Simulation summary

tetragonal Sn4GeTe5 (I4/mmm) by PET-OMAD-S (machine-learned potential) (remark: without LO-TO splitting) → highest zone-center phonon frequency 118 cm-1
hexagonal Y2GeC (P63/mmc) by PBEsol → lowest optical phonon at the zone centre (negative if imaginary) 55.60 cm⁻¹
monoclinic CoTeBr (P21/m) by rMGGAC → calculated smallest direct gap 1.191 eV
chalcopyrite CuBS2, shear strain of +2.25% between the [110] and [001] directions by PBEsol → energy relative to the unstrained cell 1.861 meV/atom, shear stress 1.923 GPa
rhombohedral BaNbSb2 (R-3m) by r2SCAN → density of states within about 0.2 eV of the Fermi level 0.743 states/eV per atom, mean Fermi velocity 2.929 10⁵ m/s
triclinic C10H14O4Pt (P-1), at p = 2 GPa by r²SCAN+D3(BJ) → volume 8.2 Å³/atom; vs experiment: C10H14O4Pt (P-1) at ambient pressure: volume = 9.54 Å³/atom (200 K, diffraction)
SnGeO3 (P21/m) by rSCAN (remark: doubtful) → mean electron effective mass 0.49 m_e
trigonal PbMgZn2Te4 (P3m1) by PET-MAD-S 1.6 (machine-learned potential) → lowest optical phonon at the zone centre (negative if imaginary) 10.38 cm⁻¹
orthorhombic TaCu2 (Immm) by WC (remark: doubtful: it includes the strain energy of another functional's geometry) → formation energy 0.13 eV/atom
rhombohedral NiMoO3 (R-3) by LDA+U (remark: doubtful) → net magnetic moment 0.20 μB/atom
monoclinic La2NSF (C2/m) by PET-MAD-S 1.6 (machine-learned potential) → shear modulus (Hill average) 24.48 GPa, Young's modulus (Hill average) 64.18 GPa, Poisson's ratio (Hill average) 0.311, longitudinal speed of sound in a polycrystal 4.108 km/s, transverse speed of sound in a polycrystal 2.153 km/s, elastic Debye temperature 257.6 K
trigonal HfPt2Se3Te3 (P3m1) by r²SCAN+D3(BJ) → formation energy -0.60 eV/atom
MgSn4Te5 (I4/m) by SOGGA → bulk modulus 49 GPa
AgFeRh4Al2 (P4/mmm) by r²SCAN+rVV10 → formation energy -0.54 eV/atom
orthorhombic RuSi2 (Immm) by r2SCAN → density of states within about 0.4 eV of the Fermi level 0.199 states/eV per atom
BiSe2 (C2/m), +1.5% biaxial strain in the (001) plane by rev-vdW-DF2 → calculated band gap 0.56 eV
rhombohedral Mg4Zn3O7 (R3m), (11-20) biaxial strain, ε = -1.5% by PBEsol → hole mass (harmonic mean over directions) 1.214 m_e, energy relative to the unstrained cell 5.058 meV/atom, mean in-plane stress, positive in tension -5.498 GPa
Pd4AgAu2 (C2/c) by r2SCAN → formation energy -0.08 eV/atom
rhombohedral PbB2HfO6 (R-3) by PBEsol → mean electron effective mass 0.68 m_e
triclinic C6H5IN2 (P-1) by PET-MAD-S 1.6+D3(BJ) (machine-learned potential) → shear modulus (Hill average) 8.18 GPa, Young's modulus (Hill average) 19.83 GPa, Poisson's ratio (Hill average) 0.213
orthorhombic W4ReMo3Sn4 (Amm2), (100) biaxial strain, ε = +1.5% by PBEsol → density of states within about 0.4 eV of the Fermi level 0.438 states/eV per atom, energy relative to the unstrained cell 8.078 meV/atom, mean in-plane stress, positive in tension 4.351 GPa
tetragonal Mg4CuGa (I422), (110) biaxial strain, ε = +2.4% by PBEsol → volume 19.4 Å³/atom
Sc3Li4 (I4/mmm) by PBEsol → volume 20.6 Å³/atom
monoclinic C4H4N8 (P21/c), at p = 1 GPa by r²SCAN+D3(BJ) (remark: doubtful) → hole mass (harmonic mean over directions) 3.400 m_e
orthorhombic Sc3BiTe2 (Immm) by PBEsol → density of states within about 0.2 eV of the Fermi level 0.618 states/eV per atom
rhombohedral K2InSbI6 (R3) by r2SCAN → calculated band gap 0.92 eV
monoclinic Ba2InGaO5 (Cm), (001) biaxial strain, ε = +0.5% by SG4 → calculated band gap 1.89 eV
tetragonal IrPd (I41/amd), cell parameters taken from IrNi by HSE06 → density of states within about 0.2 eV of the Fermi level 0.647 states/eV per atom, mean Fermi velocity 6.137 10⁵ m/s, shear modulus (Hill average) 223.3 GPa, Young's modulus (Hill average) 595.8 GPa, elastic constant C11 806.6 GPa, elastic constant C12 564.6 GPa
triclinic Sb4As2SeS2 (P-1), C2/m ordering by PBEsol → density of states within about 0.4 eV of the Fermi level 0.204 states/eV per atom
LaAgF4 (P4/mmm) by PET-MAD-S 1.6 (machine-learned potential) → formation energy -3.35 eV/atom
rhombohedral Mg2GdPt9 (R-3m) by PET-OMat-S (machine-learned potential) → elastic constant C44 8.85 GPa, Poisson's ratio (Hill average) 0.425
triclinic FeGe2F6 (P-1), (001) biaxial strain, ε = -3% by r²SCAN+rVV10 → largest spin moment on one atom 3.709 μB